How well do first-principles methods describe CH7N7O4 (Pc)?

### Volume
| source | value | notes |
|---|---|---|
| r2SCAN+D4 | 8.978 Å³/atom | calculated |
| rVV10 | 9.049 Å³/atom | calculated |
| HSE06+D3(BJ) | 9.341 Å³/atom | calculated |
| r2SCAN+D3(BJ)-ATM | 9.005 Å³/atom | calculated |
| PET-OMat-S+D3(BJ) (machine-learned potential) | 9.204 Å³/atom | calculated |
| PET-OMAD-S+D3(BJ) (machine-learned potential) | 8.87 Å³/atom | calculated |
| HSE06+D3 | 9.145 Å³/atom | calculated |
| SCAN+rVV10 | 8.594 Å³/atom | calculated |
| r2SCAN+rVV10 | 8.78 Å³/atom | calculated |
| LDA | 8.329 Å³/atom | calculated |
| r2SCAN+D3(BJ) | 8.932 Å³/atom | calculated |
| expt. | 9.59 Å³/atom | 293 K, diffraction |